PBEsol predicts that Ge2Si3 in Cm (-2% biaxial strain in the (010) plane) has an average in-plane stress (σxx + σyy)/2 (tensile > 0) of -3.911 GPa. MACE-MPA-0 (machine-learned potential) predicts that PbHgS2 in R-3m (at 1 GPa) has a V/N of 23.6 Å³/atom. WC predicts that cubic palladium monosilicide in Fm-3m, #225 (at 1.5 GPa) has a density of electronic states g(E) within roughly 0.2 eV on either side of the Fermi level of 0.535 states/eV per atom and a mean Fermi velocity ⟨vF⟩ of 9.395 10⁵ m/s. PET-OMat-S (machine-learned potential) gives trigonal NiZnGe2 in P-3m1, #164 a V/N of 16.3 Å³/atom. As measured, BeCl2 (Ibam) has a = 5.285, b = 9.807, c = 5.227 Å (diffraction, on the paper's own axes) and a density of 1.899 g/cm³ (α' (metastable, orthorhombic body-centred, SiS2 type)). r²SCAN+D3(BJ) gives α-beryllium dichloride an a of 5.178 Å, a b of 9.737 Å, a unit cell dimension c of 5.203 Å, a density ρ of 2.023 g/cm3, a mean NN distance of 2.025 Å and a shortest Be–X distance (X in the first shell) of 2.025 Å. In experiments on NbAs2 (monoclinic, C2/m), the density is 7.41 g/cm³. LDA gives tetragonal niobium diarsenide in I4/mmm, #139 a density ρ of 8.344 g/cm3, a mean NN distance of 2.736 Å, an a of 3.384 Å, a unit cell dimension c of 8.438 Å and an average As-site bond length (10 nearest neighbors) of 2.788 Å. r2SCAN predicts that rhombohedral lithium bismuthate in R-3, #148 has a V/N of 12.4 Å³/atom. PET-OMAD-S (machine-learned potential) predicts that monoclinic HgCdSnSe2S2 in C2, #5 has a lowest ω_opt(Γ) (< 0 if imaginary) of 40.71 cm-1. PBE predicts that monoclinic BaSrGa8 in C2/m, #12 has a V/N of 22.7 Å³/atom. MACE-MPA-0 (machine-learned potential) predicts that rhombohedral Na2Li2OSe in R3m, #160 has a formation energy from the elements of -1.18 eV per atom. PET-OMAD-S (machine-learned potential) gives monoclinic Ga2AlN3 in Cm, #8 (-1.5% biaxial strain in the (100) plane) a V/N of 10.9 Å³/atom. PBE gives InB3P4 in R3m (at 3 GPa) a density of electronic states g(E) within roughly 0.2 eV on either side of the Fermi level of 0.190 states/eV per atom. PET-OMat-S (machine-learned potential) gives orthorhombic Sn4GeSi3 in Pmm2, #25 (+2.4% biaxial strain in the (010) plane) a V/N of 29.4 Å³/atom. BLYP gives rhombohedral SrIn2TiO6 in R32, #155 a computed bandgap energy of 1.42 eV. LDA predicts that tetragonal Sc2GaN3 in I4/mmm, #139 has a lowest ω_opt(Γ) (< 0 if imaginary) of 70.01 cm-1. r2SCAN predicts that monoclinic RuCo2NiSi8 in C2/m, #12 (+2% biaxial strain in the (100) plane, other dimensions held) has a mean NN distance of 2.335 Å, a shortest Co–X distance (X in the first shell) of 2.300 Å and a d_max from Co to its first coordination shell of 2.375 Å. r²SCAN+rVV10 gives monoclinic Cd3ZnS2Se2 in Cm, #8 a computed minimum direct energy gap of 1.385 eV. r2SCAN predicts that rhombohedral GaAl3O6 in R-3, #148 has a total (electronic + ionic) dielectric constant of 9.8. PBE predicts that Sr2Tl2NP in Pmmm (at 2 GPa) has a V/N of 27.8 Å³/atom. PBEsol predicts that Y2ScInN4 in P2/m (-0.5% biaxial strain in the (010) plane) has a V/N of 13.0 Å³/atom. LDA predicts that ScGe2BiSe5 in P3m1 (-1% biaxial strain in the (0001) plane) (remark: doubtful: the average over energy may be far from the value at the Fermi level itself, and can even change the other way) has a density of electronic states g(E) within roughly 0.2 eV on either side of the Fermi level of 0.235 states/eV per atom. SevenNet-l3i5 (machine-learned potential) gives tetragonal AgPbAs in P4_2/mmc, #131 a V/N of 29.1 Å³/atom. Measurements on Cs2SnCl6 (Fm-3m) find an optical gap of 4.53 eV (powder, diffuse reflectance). HSEsol predicts that vacancy-ordered double perovskite cesium hexachlorostannate(IV) has a computed minimum direct energy gap of 3.992 eV. r2SCAN predicts that monoclinic TaNbO5 in P2/m, #10 (+2.4% biaxial strain in the (001) plane) has a V/N of 18.0 Å³/atom. PBE+U gives Rb6FeO4 in P63mc a magnetic moment per atom of 0.00 μB/atom. LDA gives trigonal MgCuO2 in P3m1, #156 a density of electronic states g(E) within roughly 0.2 eV on either side of the Fermi level of 0.698 states/eV per atom, a near-EF spin polarization of -9.17 % and a maximum site-projected spin moment of 0.159 μ_B. RPBE predicts that monoclinic In7GaP6As2 in Pm, #6 has a hole effective mass mh* harmonically averaged over directions of 0.140 m_e. revPBE gives rhombohedral Al2AsSb in R3m, #160 a computed bandgap energy of 0.55 eV. PBEsol predicts that orthorhombic TaCrN2 in Pmm2, #25 has a V/N of 9.3 Å³/atom. Measurements on Fe0.5Ni0.5 (alloy, Fm-3m) find a saturation moment per atom of 1.56 μB (single crystal, 300 K, disordered, volume magnetization). PBE gives NiFe in P4/nmm a magnetic moment per atom of 1.59 μB/atom. PBEsol gives tetragonal Ga2Al2B3As7 in I-4m2, #119 (at 2.5 GPa) a relative change in volume ΔV/V0 of -2.553 %. PBE+U+D3(BJ)-ATM predicts that tetragonal zirconium orthogermanate in P4/nbm, #125 has a conduction-band effective mass of 1.08 m_e.